DFT results

| formula | space group | system | functional | result | experiment |
|---|---|---|---|---|---|
| C54 TiGe2 | Fddd | - | DFT-PBEsol | maximum first-shell bond length around germanium 2.879 Å | - |
| InN | - | +3% (0001) biaxial strain, out-of-plane dimension fixed | PBE+D3 | strain energy 23.39 meV atom⁻¹; ⟨σ∥⟩ (tension positive) 7.262 GPa | - |
| delta-TaN | Fm-3m | - | DFT (r2SCAN) | volume per atom 10.6 Å³ per atom | TaN (P6/mmm): volume 11.31 Å³/atom (diffraction) |
| cubic Cd2Pt | No. 225 | - | MACE-MPA-0 (machine-learned potential) | bulk modulus B 77 GPa | - |
| rhombohedral ordered Sn2.5Ge0.5C2 | No. 160 | P = 2.5 GPa | DFT-PBEsol | electronic DOS in a window of about ±0.2 eV centered on the Fermi energy 0.180 states/eV per atom | - |
| Fe4S3Te | P4mm | - | vdW-DF | electronic DOS in a window of about ±0.2 eV centered on the Fermi energy 0.627 states/eV per atom; largest single-site spin moment (m_max) 0.038 μB | - |
| CuPt-ordered Al0.5Ga0.5As | - | - | DFT-PBE | ρ 4.325 g cm⁻³; average distance from each atom to its closest neighbor 2.484 Å; unit cell dimension a 4.061 Å; cell parameter along the c axis 19.88 Å; ⟨dNN⟩ (As site, 4-fold coordination) 2.486 Å | - |
| NiAs-type SeTi | No. 194 | - | hybrid DFT (HSE06) | calculated bandgap 0.00 eV | - |
| tetragonal BaO4RhSr | No. 107 | - | DFT-PBE | calculated bandgap 0.00 eV | - |
| monoclinic AlGa2N3 | No. 8 | +1.5% (001) biaxial strain, out-of-plane dimension fixed | DFT-PBE | average distance from each atom to its closest neighbor 1.946 Å; shortest center-to-vertex distance in the Al coordination polyhedron 1.910 Å; maximum first-shell bond length around aluminum 1.945 Å | - |
| PdAuAgIn | F-43m | +1.5% biaxial strain in the (111) plane | MACE-MPA-0 (machine-learned potential) | strain energy 4.411 meV atom⁻¹; ⟨σ∥⟩ (tension positive) 2.545 GPa | - |
| ClY | - | ultrathin sheet | PBEsol+SOC | electronic DOS in a window of about ±0.2 eV centered on the Fermi energy 1.554 states/eV per atom | - |